Relaxed structures from a DFT study of Co on Ge's site in GeSe (Pnma)

They can include metastable forms and reference structures, such as a clean host or a free molecule. Learned potentials proposed many of the starting structures, and made any amorphous part.

A periodic cell (1 Co, 23 Ge and 24 Se atoms, charge -1), relaxed in HSE06 with forces of up to 0.19 eV/Å left:
48
Lattice="0 -3.7969 -9.0978 0 -11.3908 0 -10.9665 0 -4.5489" pbc="T T T"
Ge -9.815 -10.443 -13.024
Ge -9.79 -6.603 -12.971
Co -10.443 -14.246 -12.621
Se -9.566 -12.333 -11.384
Se -9.339 -8.548 -11.406
Se -9.453 -4.786 -11.302
Ge -7.047 -12.352 -11.082
Ge -6.953 -4.688 -11.029
Ge -6.813 -8.521 -10.941
Se -7.09 -10.465 -9.308
Se -7.095 -2.81 -9.318
Se -7.022 -6.616 -9.243
Se -3.584 -8.566 -9.05
Se -3.296 -12.388 -9.05
Se -3.401 -4.75 -9.038
Ge -9.554 -10.421 -8.793
Ge -9.504 -6.594 -8.848
Ge -9.534 -2.849 -8.784
Ge -3.99 -10.535 -7.448
Ge -3.994 -6.651 -7.424
Ge -3.893 -2.851 -7.443
Se -9.337 -12.349 -7.115
Se -9.367 -8.515 -7.098
Se -9.283 -4.738 -7.09
Se -1.483 -2.882 -6.653
Se -1.605 -10.398 -6.64
Se -1.618 -6.657 -6.603
Ge -6.915 -4.719 -6.277
Ge -7.091 -12.116 -6.069
Ge -7.115 -8.713 -6.103
Ge -1.234 -12.304 -5
Ge -1.391 -8.543 -4.89
Ge -1.293 -4.835 -4.849
Se -7.387 -6.632 -4.638
Se -7.376 -2.817 -4.619
Se -3.738 -12.358 -4.486
Se -8.143 -10.442 -4.503
Se -3.855 -8.541 -4.424
Se -3.772 -4.697 -4.43
Ge -4.028 -10.476 -2.752
Ge -4.017 -6.622 -2.713
Ge -3.976 -2.804 -2.735
Se -1.514 -10.433 -2.347
Se -1.549 -6.641 -2.286
Se -1.455 -2.756 -2.193
Ge -1.123 -4.784 -0.644
Ge -0.956 -0.796 -0.616
Ge -0.741 -8.839 -0.467

A periodic cell (1 Co, 23 Ge and 24 Se atoms, charge -1, net moment 2 μB), relaxed in HSE06:
48
Lattice="0 -3.7969 -9.0978 0 -11.3908 0 -10.9665 0 -4.5489" pbc="T T T"
Ge -9.676 -10.436 -13.019
Ge -9.701 -6.588 -13.014
Co -10.396 -14.202 -12.725
Se -9.453 -12.278 -11.366
Se -9.264 -8.508 -11.394
Se -9.411 -4.741 -11.378
Ge -6.977 -12.299 -10.984
Ge -6.931 -4.654 -11.027
Ge -6.766 -8.481 -10.874
Ge -1.178 -8.572 -9.583
Se -7.115 -2.807 -9.284
Se -7.074 -10.409 -9.217
Se -7.015 -6.563 -9.227
Se -3.506 -4.778 -9.066
Se -3.573 -12.419 -9.011
Se -3.667 -8.593 -9.032
Ge -9.489 -6.591 -8.762
Ge -9.54 -10.396 -8.747
Ge -9.546 -2.847 -8.726
Ge -4.081 -10.517 -7.377
Ge -4.053 -6.669 -7.412
Ge -4.011 -2.936 -7.405
Se -9.309 -12.335 -7.086
Se -9.313 -8.474 -7.043
Se -9.264 -4.723 -7.01
Se -1.636 -10.454 -6.695
Se -1.623 -6.686 -6.704
Se -1.558 -2.88 -6.68
Ge -6.872 -4.69 -6.266
Ge -6.985 -12.129 -6.159
Ge -6.983 -8.621 -6.176
Ge -1.278 -12.331 -5.016
Ge -1.35 -8.567 -4.986
Ge -1.208 -4.81 -5.019
Se -7.896 -10.396 -4.608
Se -7.254 -6.601 -4.606
Se -7.287 -2.776 -4.62
Se -3.762 -12.433 -4.501
Se -3.831 -8.565 -4.491
Se -3.674 -4.793 -4.382
Ge -4.14 -10.518 -2.842
Ge -4.053 -6.718 -2.733
Ge -3.992 -2.891 -2.726
Se -1.644 -10.453 -2.358
Se -1.486 -2.838 -2.161
Se -1.555 -6.73 -2.134
Ge -1.111 -8.7 -0.58
Ge -1.051 -0.83 -0.632

A periodic cell (1 Co, 23 Ge and 24 Se atoms, charge +1), relaxed in DD-RSH-CAM:
48
Lattice="0 -3.7969 -9.0978 0 -11.3908 0 -10.9665 0 -4.5489" pbc="T T T"
Ge -9.766 -10.436 -13.055
Ge -9.789 -6.619 -13.063
Co -10.32 -14.202 -12.627
Se -9.368 -8.518 -11.408
Se -9.501 -4.709 -11.365
Se -9.495 -12.34 -11.347
Ge -6.95 -4.621 -10.989
Ge -6.962 -12.332 -10.949
Ge -6.849 -8.49 -10.907
Ge -1.21 -8.562 -9.537
Se -7.176 -10.417 -9.242
Se -7.096 -6.552 -9.248
Se -7.153 -2.804 -9.215
Se -3.515 -4.767 -9.067
Se -3.581 -12.413 -9.037
Se -3.705 -8.589 -9.042
Ge -9.639 -10.387 -8.684
Ge -9.555 -6.584 -8.7
Ge -9.6 -2.862 -8.67
Ge -4.124 -10.511 -7.386
Ge -4.113 -6.66 -7.422
Ge -3.978 -2.917 -7.426
Se -9.387 -12.335 -7.031
Se -9.384 -8.479 -6.996
Se -9.289 -4.734 -6.958
Se -1.669 -10.426 -6.728
Se -1.671 -6.674 -6.743
Se -1.479 -2.848 -6.749
Ge -6.882 -4.691 -6.228
Ge -7.094 -12.138 -6.086
Ge -7.076 -8.645 -6.072
Ge -1.197 -12.279 -5.054
Ge -1.137 -4.819 -5.065
Ge -1.354 -8.542 -5.017
Se -7.308 -6.606 -4.552
Se -7.335 -2.781 -4.565
Se -3.696 -12.439 -4.532
Se -8.029 -10.408 -4.472
Se -3.827 -8.588 -4.48
Se -3.626 -4.781 -4.403
Ge -4.089 -10.551 -2.842
Ge -4.083 -6.705 -2.763
Ge -4.011 -2.879 -2.763
Se -1.589 -10.463 -2.338
Se -1.575 -6.695 -2.116
Se -1.505 -2.856 -2.15
Ge -1.138 -8.667 -0.604
Ge -1.056 -0.879 -0.636

A periodic cell (1 Co, 23 Ge and 24 Se atoms, charge +1, net moment 2 μB), relaxed in DD-RSH-CAM:
48
Lattice="0 -3.7969 -9.0978 0 -11.3908 0 -10.9665 0 -4.5489" pbc="T T T"
Ge -9.756 -10.406 -13.025
Ge -9.786 -6.654 -13.016
Co -10.196 -14.224 -12.636
Se -9.275 -8.521 -11.375
Se -9.393 -12.22 -11.323
Se -9.387 -4.837 -11.316
Ge -6.884 -4.643 -10.959
Ge -6.893 -12.273 -10.928
Ge -6.755 -8.468 -10.869
Ge -1.273 -8.573 -9.563
Se -7.094 -10.375 -9.197
Se -7.037 -6.55 -9.205
Se -7.133 -2.783 -9.24
Se -3.651 -4.8 -9.078
Se -3.711 -12.415 -9.045
Se -3.763 -8.599 -9.037
Ge -9.562 -10.38 -8.687
Ge -9.503 -6.6 -8.7
Ge -9.583 -2.826 -8.656
Ge -4.153 -10.518 -7.376
Ge -4.138 -6.695 -7.395
Ge -4.098 -2.941 -7.411
Se -9.31 -12.301 -7.031
Se -9.309 -8.478 -6.99
Se -9.274 -4.721 -6.995
Se -1.684 -10.446 -6.716
Se -1.672 -6.675 -6.735
Se -1.6 -2.862 -6.713
Ge -6.847 -4.695 -6.233
Ge -6.927 -12.21 -6.146
Ge -6.919 -8.583 -6.15
Ge -1.296 -12.308 -5.032
Ge -1.356 -8.553 -5.026
Ge -1.251 -4.8 -5.047
Se -7.714 -10.414 -4.565
Se -7.289 -6.599 -4.581
Se -7.317 -2.797 -4.59
Se -3.793 -12.417 -4.518
Se -3.84 -8.578 -4.502
Se -3.719 -4.79 -4.439
Ge -4.189 -10.515 -2.851
Ge -4.135 -6.71 -2.784
Ge -4.074 -2.89 -2.779
Se -1.701 -10.464 -2.318
Se -1.639 -6.687 -2.158
Se -1.571 -2.865 -2.177
Ge -1.272 -8.63 -0.597
Ge -1.211 -0.908 -0.623

A periodic cell (1 Co, 23 Ge and 24 Se atoms, net moment 3 μB), relaxed in DD-RSH-CAM:
48
Lattice="0 -3.7969 -9.0978 0 -11.3908 0 -10.9665 0 -4.5489" pbc="T T T"
Ge -9.662 -10.388 -13.088
Ge -9.686 -6.648 -13.077
Co -10.015 -14.208 -12.616
Se -9.275 -8.515 -11.417
Se -9.408 -12.167 -11.328
Se -9.393 -4.855 -11.328
Ge -6.92 -12.264 -10.875
Ge -6.891 -4.692 -10.9
Ge -6.773 -8.482 -10.819
Ge -1.306 -8.571 -9.574
Se -7.177 -2.802 -9.212
Se -7.129 -10.378 -9.139
Se -7.068 -6.591 -9.136
Se -3.68 -4.798 -9.072
Se -3.752 -12.403 -9.044
Se -3.792 -8.59 -9.038
Ge -9.561 -6.617 -8.657
Ge -9.616 -10.385 -8.638
Ge -9.631 -2.837 -8.638
Ge -4.169 -10.506 -7.361
Ge -4.149 -6.687 -7.382
Ge -4.058 -2.93 -7.391
Se -9.338 -12.328 -6.986
Se -9.285 -4.72 -6.955
Se -9.34 -8.491 -6.921
Se -1.674 -6.688 -6.758
Se -1.685 -10.451 -6.745
Se -1.545 -2.865 -6.744
Ge -6.846 -4.686 -6.273
Ge -6.938 -12.202 -6.204
Ge -6.932 -8.56 -6.197
Ge -1.275 -12.312 -5.059
Ge -1.231 -4.818 -5.074
Ge -1.357 -8.565 -5.047
Se -7.664 -10.409 -4.591
Se -7.2 -6.588 -4.589
Se -7.237 -2.786 -4.607
Se -3.776 -12.418 -4.536
Se -3.845 -8.583 -4.514
Se -3.72 -4.783 -4.481
Ge -4.174 -10.52 -2.859
Ge -4.165 -6.695 -2.824
Ge -4.09 -2.897 -2.809
Se -1.696 -10.454 -2.29
Se -1.675 -6.679 -2.173
Se -1.595 -2.869 -2.185
Ge -1.308 -8.594 -0.575
Ge -1.234 -0.923 -0.605

A periodic cell (1 Co, 23 Ge and 24 Se atoms, charge +3), relaxed in DD-RSH-CAM:
48
Lattice="0 -3.7969 -9.0978 0 -11.3908 0 -10.9665 0 -4.5489" pbc="T T T"
Ge -10.059 -10.449 -12.902
Ge -10.056 -6.622 -12.911
Co -10.304 -14.217 -12.603
Se -9.447 -12.388 -11.313
Se -9.392 -8.53 -11.34
Se -9.454 -4.679 -11.319
Ge -6.908 -4.603 -11.08
Ge -6.905 -12.286 -11.048
Ge -6.846 -8.444 -11.031
Se -7.069 -10.371 -9.337
Se -7.022 -6.52 -9.336
Se -7.027 -2.769 -9.305
Se -3.51 -12.389 -9.066
Se -3.478 -4.781 -9.071
Se -3.613 -8.586 -9.04
Ge -9.511 -10.398 -8.785
Ge -9.458 -6.578 -8.764
Ge -9.461 -2.85 -8.728
Ge -3.939 -2.902 -7.464
Ge -4.055 -10.513 -7.407
Ge -4.042 -6.669 -7.422
Se -9.347 -12.31 -7.103
Se -9.338 -8.489 -7.117
Se -9.257 -4.713 -7.051
Se -1.62 -6.663 -6.654
Se -1.462 -2.847 -6.734
Se -1.629 -10.427 -6.64
Ge -7.05 -12.231 -6.055
Ge -6.88 -4.735 -6.115
Ge -7.061 -8.626 -6.036
Ge -1.235 -12.293 -4.966
Ge -1.185 -4.786 -4.976
Ge -1.343 -8.542 -4.931
Se -3.735 -12.433 -4.518
Se -7.986 -10.425 -4.489
Se -3.82 -8.581 -4.46
Se -7.551 -6.63 -4.54
Se -7.536 -2.817 -4.546
Se -3.666 -4.781 -4.431
Ge -4.083 -10.536 -2.825
Ge -4.047 -6.7 -2.751
Ge -4.01 -2.89 -2.767
Se -1.567 -10.47 -2.358
Se -1.544 -6.682 -2.166
Se -1.506 -2.853 -2.181
Ge -1.053 -0.878 -0.654
Ge -1.101 -8.662 -0.649
Ge -1.171 -4.761 -0.525

A periodic cell (1 Co, 23 Ge and 24 Se atoms, charge +3, net moment 2 μB), relaxed in DD-RSH-CAM:
48
Lattice="0 -3.7969 -9.0978 0 -11.3908 0 -10.9665 0 -4.5489" pbc="T T T"
Ge -9.946 -10.424 -12.894
Ge -9.951 -6.642 -12.904
Co -10.249 -14.227 -12.568
Se -9.325 -8.517 -11.289
Se -9.378 -4.82 -11.255
Se -9.374 -12.238 -11.248
Ge -6.845 -12.249 -10.999
Ge -6.773 -8.429 -10.982
Ge -6.858 -4.614 -11.028
Se -6.964 -10.331 -9.279
Se -6.943 -6.519 -9.278
Se -7.014 -2.759 -9.288
Se -3.601 -12.392 -9.075
Se -3.558 -4.802 -9.09
Se -3.582 -8.594 -9.044
Ge -9.404 -10.381 -8.78
Ge -9.379 -6.584 -8.769
Ge -9.463 -2.8 -8.733
Ge -4.099 -2.918 -7.478
Ge -4.104 -10.5 -7.432
Ge -4.079 -6.69 -7.437
Se -9.287 -12.266 -7.102
Se -9.281 -8.478 -7.102
Se -9.265 -4.704 -7.075
Se -1.636 -2.871 -6.671
Se -1.673 -10.464 -6.627
Se -1.648 -6.698 -6.647
Ge -6.871 -4.714 -6.169
Ge -6.932 -12.225 -6.101
Ge -6.927 -8.569 -6.088
Ge -1.356 -12.344 -4.957
Ge -1.294 -4.79 -4.992
Ge -1.391 -8.575 -4.933
Se -7.462 -6.592 -4.555
Se -7.463 -2.794 -4.583
Se -3.85 -12.456 -4.497
Se -7.762 -10.396 -4.544
Se -3.878 -8.609 -4.469
Se -3.754 -4.813 -4.43
Ge -4.196 -10.553 -2.831
Ge -4.119 -6.734 -2.762
Ge -4.097 -2.927 -2.763
Se -1.701 -10.47 -2.358
Se -1.614 -6.69 -2.224
Se -1.577 -2.849 -2.236
Ge -1.171 -8.622 -0.674
Ge -1.126 -0.902 -0.682
Ge -1.118 -4.764 -0.588

A periodic cell (1 Co, 23 Ge and 24 Se atoms, net moment 1 μB), relaxed in DD-RSH-CAM:
48
Lattice="0 -3.7969 -9.0978 0 -11.3908 0 -10.9665 0 -4.5489" pbc="T T T"
Ge -9.693 -10.445 -13.021
Ge -9.743 -6.641 -12.995
Co -10.196 -14.26 -12.658
Se -9.234 -8.537 -11.386
Se -9.372 -12.257 -11.338
Se -9.366 -4.836 -11.31
Ge -6.876 -4.669 -10.964
Ge -6.897 -12.291 -10.935
Ge -6.719 -8.491 -10.845
Ge -1.256 -8.568 -9.602
Se -7.069 -10.397 -9.182
Se -7.006 -6.565 -9.186
Se -7.131 -2.802 -9.245
Se -3.608 -4.786 -9.066
Se -3.681 -12.397 -9.04
Se -3.749 -8.585 -9.046
Ge -9.548 -10.403 -8.718
Ge -9.48 -6.604 -8.748
Ge -9.579 -2.836 -8.694
Ge -4.154 -10.509 -7.387
Ge -4.12 -6.676 -7.403
Ge -4.045 -2.922 -7.396
Se -9.299 -12.324 -7.055
Se -9.308 -8.491 -7.012
Se -9.281 -4.733 -7.019
Se -1.686 -10.424 -6.718
Se -1.665 -6.667 -6.719
Se -1.569 -2.847 -6.724
Ge -6.86 -4.71 -6.274
Ge -6.935 -8.634 -6.151
Ge -6.929 -12.2 -6.147
Ge -1.277 -12.304 -5.05
Ge -1.374 -8.545 -5.002
Ge -1.262 -4.77 -5.042
Se -7.712 -10.441 -4.554
Se -7.239 -6.615 -4.604
Se -7.291 -2.812 -4.618
Se -3.779 -12.397 -4.525
Se -3.861 -8.573 -4.502
Se -3.736 -4.761 -4.46
Ge -4.156 -10.507 -2.83
Ge -4.156 -6.685 -2.805
Ge -4.071 -2.864 -2.787
Se -1.668 -10.444 -2.315
Se -1.656 -6.666 -2.191
Se -1.565 -2.854 -2.201
Ge -1.221 -8.595 -0.597
Ge -1.143 -0.895 -0.627

A periodic cell (1 Co, 23 Ge and 24 Se atoms, net moment 3 μB), relaxed in DD-RSH-CAM:
48
Lattice="0 -3.7969 -9.0978 0 -11.3908 0 -10.9665 0 -4.5489" pbc="T T T"
Ge -9.669 -10.407 -13.067
Ge -9.701 -6.648 -13.053
Co -10.135 -14.226 -12.647
Se -9.269 -8.524 -11.406
Se -9.399 -12.208 -11.339
Se -9.375 -4.843 -11.33
Ge -6.907 -12.288 -10.918
Ge -6.876 -4.686 -10.946
Ge -6.757 -8.485 -10.843
Ge -1.252 -8.559 -9.573
Se -7.095 -10.398 -9.178
Se -7.044 -6.586 -9.17
Se -7.14 -2.813 -9.24
Se -3.702 -12.398 -9.056
Se -3.62 -4.791 -9.083
Se -3.743 -8.583 -9.039
Ge -9.573 -10.395 -8.673
Ge -9.531 -6.62 -8.692
Ge -9.593 -2.848 -8.673
Ge -4.144 -10.503 -7.376
Ge -4.115 -6.677 -7.392
Ge -4.055 -2.927 -7.415
Se -9.314 -12.343 -7.022
Se -9.322 -8.495 -6.959
Se -9.271 -4.727 -6.979
Se -1.668 -10.442 -6.733
Se -1.649 -6.683 -6.745
Se -1.562 -2.858 -6.725
Ge -6.849 -4.691 -6.271
Ge -6.942 -12.194 -6.18
Ge -6.938 -8.584 -6.184
Ge -1.218 -4.813 -5.062
Ge -1.266 -12.301 -5.049
Ge -1.347 -8.559 -5.031
Se -7.719 -10.416 -4.583
Se -7.215 -6.595 -4.595
Se -7.261 -2.797 -4.607
Se -3.769 -12.414 -4.529
Se -3.84 -8.573 -4.511
Se -3.7 -4.778 -4.452
Ge -4.172 -10.513 -2.861
Ge -4.143 -6.695 -2.804
Ge -4.058 -2.883 -2.787
Se -1.679 -10.445 -2.326
Se -1.638 -6.674 -2.174
Se -1.548 -2.85 -2.185
Ge -1.261 -8.604 -0.6
Ge -1.178 -0.891 -0.631

A periodic cell (1 Co, 23 Ge and 24 Se atoms, charge -1), relaxed in DD-RSH-CAM:
48
Lattice="0 -3.7969 -9.0978 0 -11.3908 0 -10.9665 0 -4.5489" pbc="T T T"
Ge -9.662 -10.424 -13.026
Ge -9.696 -6.599 -13.022
Co -10.29 -14.2 -12.628
Se -9.254 -8.5 -11.396
Se -9.397 -4.773 -11.352
Se -9.418 -12.237 -11.339
Ge -6.944 -12.281 -10.961
Ge -6.914 -4.657 -10.983
Ge -6.754 -8.479 -10.841
Se -7.12 -2.795 -9.261
Se -7.065 -10.397 -9.181
Se -7.02 -6.565 -9.183
Se -3.693 -8.595 -9.067
Se -3.537 -4.8 -9.091
Se -3.61 -12.415 -9.05
Ge -9.556 -10.383 -8.726
Ge -9.506 -6.588 -8.74
Ge -9.565 -2.834 -8.7
Ge -4.107 -10.515 -7.401
Ge -4.09 -6.686 -7.427
Ge -4.019 -2.946 -7.425
Se -9.308 -12.32 -7.055
Se -9.315 -8.474 -7.004
Se -9.266 -4.716 -6.99
Se -1.651 -10.465 -6.708
Se -1.639 -6.695 -6.732
Se -1.551 -2.876 -6.709
Ge -6.849 -4.678 -6.268
Ge -6.952 -12.127 -6.155
Ge -6.955 -8.61 -6.175
Ge -1.199 -4.823 -5.053
Ge -1.285 -12.339 -5.02
Ge -1.354 -8.569 -5.002
Se -7.833 -10.39 -4.578
Se -7.221 -6.59 -4.6
Se -7.265 -2.774 -4.615
Se -3.781 -12.421 -4.506
Se -3.845 -8.583 -4.495
Se -3.685 -4.806 -4.435
Ge -4.143 -10.524 -2.821
Ge -4.102 -6.716 -2.769
Ge -4.02 -2.912 -2.765
Se -1.632 -10.458 -2.347
Se -1.596 -6.711 -2.183
Se -1.505 -2.864 -2.213
Ge -1.131 -8.653 -0.599
Ge -1.052 -0.882 -0.638
Ge -1.186 -4.78 -0.517

A periodic cell (1 Co, 23 Ge and 24 Se atoms, charge -1, net moment 4 μB), relaxed in DD-RSH-CAM:
48
Lattice="0 -3.7969 -9.0978 0 -11.3908 0 -10.9665 0 -4.5489" pbc="T T T"
Ge -9.668 -10.402 -13.045
Ge -9.678 -6.617 -13.039
Co -10.198 -14.208 -12.789
Se -9.25 -8.505 -11.394
Se -9.354 -4.784 -11.355
Se -9.387 -12.228 -11.349
Ge -6.899 -12.276 -10.914
Ge -6.861 -4.664 -10.935
Ge -6.742 -8.484 -10.826
Se -7.088 -10.395 -9.161
Se -7.035 -6.574 -9.168
Se -7.114 -2.789 -9.224
Se -3.617 -12.435 -9.075
Se -3.708 -8.592 -9.075
Se -3.566 -4.771 -9.052
Ge -9.578 -10.388 -8.666
Ge -9.525 -6.594 -8.698
Ge -9.585 -2.825 -8.665
Ge -4.087 -10.525 -7.423
Ge -4.06 -6.682 -7.403
Ge -4.059 -2.911 -7.404
Se -9.314 -12.317 -6.999
Se -9.307 -8.479 -6.962
Se -9.272 -4.715 -6.973
Se -1.64 -10.467 -6.737
Se -1.62 -6.686 -6.706
Se -1.591 -2.9 -6.655
Ge -6.835 -4.679 -6.267
Ge -6.91 -12.177 -6.19
Ge -6.901 -8.571 -6.195
Ge -1.297 -12.344 -5.027
Ge -1.351 -8.579 -5.023
Ge -1.303 -4.831 -4.924
Se -7.645 -10.392 -4.586
Se -7.209 -6.588 -4.598
Se -7.222 -2.78 -4.602
Se -3.798 -12.403 -4.526
Se -3.846 -8.604 -4.511
Se -3.809 -4.809 -4.518
Ge -4.132 -10.52 -2.822
Ge -4.125 -6.707 -2.815
Ge -4.076 -2.908 -2.818
Se -1.624 -10.461 -2.309
Se -1.621 -6.693 -2.269
Se -1.581 -2.868 -2.268
Ge -1.134 -8.677 -0.585
Ge -1.239 -4.781 -0.616
Ge -1.082 -0.841 -0.588

A periodic cell (24 Ge and 24 Se atoms), relaxed in DD-RSH-CAM:
48
Lattice="0 -3.7969 -9.0978 0 -11.3908 0 -10.9665 0 -4.5489" pbc="T T T"
Ge -9.699 -14.207 -13.104
Ge -9.678 -6.621 -13.108
Se -9.314 -12.307 -11.432
Se -9.309 -8.517 -11.438
Se -9.318 -4.713 -11.435
Ge -6.815 -8.482 -10.857
Ge -6.823 -4.682 -10.855
Ge -6.823 -12.272 -10.848
Ge -1.309 -12.36 -9.628
Ge -1.31 -8.569 -9.63
Ge -1.299 -4.765 -9.63
Se -7.153 -10.382 -9.163
Se -7.14 -6.596 -9.17
Se -7.16 -2.792 -9.172
Se -3.784 -12.391 -9.05
Se -3.774 -4.795 -9.051
Se -3.785 -8.596 -9.048
Ge -9.628 -10.411 -8.608
Ge -9.613 -6.611 -8.611
Ge -9.629 -2.82 -8.602
Ge -4.15 -10.504 -7.37
Ge -4.145 -6.703 -7.378
Ge -4.14 -2.907 -7.378
Se -9.296 -12.308 -6.925
Se -9.285 -8.509 -6.933
Se -9.284 -4.711 -6.925
Se -1.67 -6.676 -6.751
Se -1.673 -10.46 -6.747
Se -1.665 -2.876 -6.746
Ge -6.831 -12.267 -6.261
Ge -6.827 -8.488 -6.258
Ge -6.822 -4.68 -6.263
Ge -1.318 -12.356 -5.074
Ge -1.334 -8.563 -5.063
Ge -1.311 -4.776 -5.072
Se -7.212 -10.387 -4.589
Se -7.188 -6.592 -4.589
Se -7.203 -2.786 -4.591
Se -3.789 -12.392 -4.489
Se -3.808 -8.599 -4.491
Se -3.788 -4.792 -4.498
Ge -9.67 -6.621 -4.017
Ge -4.141 -10.507 -2.811
Ge -4.149 -6.697 -2.823
Ge -4.135 -2.908 -2.815
Se -1.662 -10.465 -2.216
Se -1.668 -6.676 -2.209
Se -1.656 -2.872 -2.21
